DFT results

At the PET-OMAD-S (machine-learned potential) level, CsCdZn3As3 [Pmm2] (remark: without LO-TO splitting) shows a highest phonon wavenumber at q = 0 (without LO–TO splitting) of 212 cm⁻¹.
At the DFT-HSE06 level, YAlIn2N4 [P-42m] (remark: without LO-TO splitting) shows a highest phonon wavenumber at q = 0 (without LO–TO splitting) of 655 cm⁻¹.
At the DFT-HSE06 level, AlO4V [C2/m, monoclinic] (remark: without LO-TO splitting) shows a highest phonon wavenumber at q = 0 (without LO–TO splitting) of 1034 cm⁻¹.
At the DFT-PBEsol level, Ir2Mg2Y [I4/mmm, tetragonal] (at the lattice parameters of Mg2YFe2) (remark: without LO-TO splitting) shows a highest phonon wavenumber at q = 0 (without LO–TO splitting) of 363 cm⁻¹.
According to DFT-HSE06, Ca2Co2BSi [Immm] (remark: without LO-TO splitting) has a highest phonon wavenumber at q = 0 (without LO–TO splitting) of 813 cm⁻¹.
At the Stillinger-Weber (force field) level, hexagonal CdSe (biaxially strained by -1% in the (10-10) plane) (remark: without LO-TO splitting) shows a highest phonon wavenumber at q = 0 (without LO–TO splitting) of 263 cm⁻¹.
At the r2SCAN+rVV10 level, Se2Te2VZr [P3m1, trigonal] (remark: without LO-TO splitting) shows a highest phonon wavenumber at q = 0 (without LO–TO splitting) of 258 cm⁻¹.
According to Stillinger-Weber (force field), HgSe4Zn3 [P3m1, trigonal] (remark: without LO-TO splitting) has a highest phonon wavenumber at q = 0 (without LO–TO splitting) of 329 cm⁻¹.
At the DFT (LDA) level, CGe3PbSi3 [Amm2, orthorhombic] (remark: without LO-TO splitting) shows a highest phonon wavenumber at q = 0 (without LO–TO splitting) of 645 cm⁻¹.
At the DFT-PBEsol level, Ga2MgSe4 [Fd-3m, cubic] (at the lattice parameters of MgSc2Se4) (remark: without LO-TO splitting) shows a highest phonon wavenumber at q = 0 (without LO–TO splitting) of 246 cm⁻¹.
According to DFT-r2SCAN, Al2As3Ga3P2 [Cm, monoclinic] (+1.5% shear deformation between [001] and [010]) (remark: without LO-TO splitting) has a highest phonon wavenumber at q = 0 (without LO–TO splitting) of 432 cm⁻¹.
According to PET-OMat-S (machine-learned potential), Ir4ScSr [F-43m, cubic] (at the lattice parameters of SrYIr4) (remark: without LO-TO splitting) has a highest phonon wavenumber at q = 0 (without LO–TO splitting) of 193 cm⁻¹.
At the DFT-PBEsol level, CdPbS3Sn [P3m1, trigonal] (remark: without LO-TO splitting) shows a highest phonon wavenumber at q = 0 (without LO–TO splitting) of 242 cm⁻¹.
At the DFT-HSE06 level, D022 NbAl3 [I4/mmm] (remark: without LO-TO splitting) shows a highest phonon wavenumber at q = 0 (without LO–TO splitting) of 364 cm⁻¹.
According to DFT-HSE06, Au3Mo [R-3m, rhombohedral] (remark: without LO-TO splitting) has a highest phonon wavenumber at q = 0 (without LO–TO splitting) of 197 cm⁻¹.
At the DFT-r2SCAN level, FeV2 [P-3m1, trigonal] (remark: without LO-TO splitting) shows a highest phonon wavenumber at q = 0 (without LO–TO splitting) of 319 cm⁻¹.
According to DFT-PBEsol, Ag2Br6PbSn [Cm, monoclinic] ((001) in-plane biaxial strain of +2%, no out-of-plane cell relaxation) (remark: without LO-TO splitting) has a highest phonon wavenumber at q = 0 (without LO–TO splitting) of 153 cm⁻¹.
At the DFT-HSE06 level, TiNi5Sb [P4/mmm] (remark: without LO-TO splitting) shows a highest phonon wavenumber at q = 0 (without LO–TO splitting) of 291 cm⁻¹.
According to DFT-HSE06, AuHfTi2 [P4/mmm, tetragonal] (remark: without LO-TO splitting) has a highest phonon wavenumber at q = 0 (without LO–TO splitting) of 242 cm⁻¹.
At the DFT-r2SCAN level, B20 CoSi [P213, cubic] (+3% [111] uniaxial strain, lateral dimensions fixed) (remark: without LO-TO splitting) shows a highest phonon wavenumber at q = 0 (without LO–TO splitting) of 425 cm⁻¹. In experiments on unstrained CoSi (B20 cubic, P213), the highest zone-centre phonon is 423.4 cm⁻¹ (single crystal, 40 K, inelastic neutron scattering).
According to DFT-HSE06, Cr8Al3B [P422] (remark: without LO-TO splitting) has a highest phonon wavenumber at q = 0 (without LO–TO splitting) of 663 cm⁻¹.
At the DFT-r2SCAN level, Mg6SeTe5 [R3, rhombohedral] ((10-10) in-plane biaxial strain of +3%, no out-of-plane cell relaxation) (remark: without LO-TO splitting) shows a highest phonon wavenumber at q = 0 (without LO–TO splitting) of 258 cm⁻¹.
At the PET-OMAD-S (machine-learned potential) level, GaMgPd2Sr [I-4m2, tetragonal] (remark: without LO-TO splitting) shows a highest phonon wavenumber at q = 0 (without LO–TO splitting) of 270 cm⁻¹.
At the DFT-PBEsol level, AlMo [Pmma, orthorhombic] (remark: without LO-TO splitting) shows a highest phonon wavenumber at q = 0 (without LO–TO splitting) of 365 cm⁻¹.
At the DFT-r2SCAN level, Hg3Se3TeZn [Pm, monoclinic] (remark: without LO-TO splitting) shows a highest phonon wavenumber at q = 0 (without LO–TO splitting) of 209 cm⁻¹.
According to PET-OMat-S (machine-learned potential), RbRhSe2 [R-3m, rhombohedral] (remark: without LO-TO splitting) has a highest phonon wavenumber at q = 0 (without LO–TO splitting) of 223 cm⁻¹.
According to DFT-PBEsol, Cd3Zn3S2Se4 [P3m1] (remark: without LO-TO splitting) has a highest phonon wavenumber at q = 0 (without LO–TO splitting) of 316 cm⁻¹.
At the DFT-HSE06 level, Mo2N [P-31m] (on the lattice of V2N) (remark: without LO-TO splitting) shows a highest phonon wavenumber at q = 0 (without LO–TO splitting) of 852 cm⁻¹.
According to DFT-PBEsol, Ba3Na3P2Sb [P-62m, hexagonal] (remark: without LO-TO splitting) has a highest phonon wavenumber at q = 0 (without LO–TO splitting) of 196 cm⁻¹.
According to PET-MAD-S 1.6 (machine-learned potential), MoN2Si [P3m1, trigonal] (remark: without LO-TO splitting) has a highest phonon wavenumber at q = 0 (without LO–TO splitting) of 1000 cm⁻¹.
At the PET-OMAD-S (machine-learned potential) level, CsCl-type RhSc (remark: without LO-TO splitting) shows a highest phonon wavenumber at q = 0 (without LO–TO splitting) of 197 cm⁻¹.
According to DFT-PBEsol, NaRbSe [P4/nmm, tetragonal] (remark: without LO-TO splitting) has a highest phonon wavenumber at q = 0 (without LO–TO splitting) of 200 cm⁻¹.